With DFT (PBE), we obtain for an isolated sheet of PbSe (biaxial in-plane strain ε = +2%) a mean electron mass of 0.13 electron masses.
With DFT (PBE), we obtain for macedonite (PbTiO3) (remark: doubtful: it relaxed to a cell whose proportions differ from the given one's by over 8%) a volume of 14.1 Å³ per atom. When it is measured, the volume is 12.68 Å³/atom (298 K, diffraction).
With r2SCAN meta-GGA, we obtain for MgAl2CGe in P3m1 (under 6 GPa) a change in volume of -5.820 %.
With DFT (PBE), we obtain for HgZn3S3Se in P3m1 (remark: doubtful) a static permittivity of 12.3.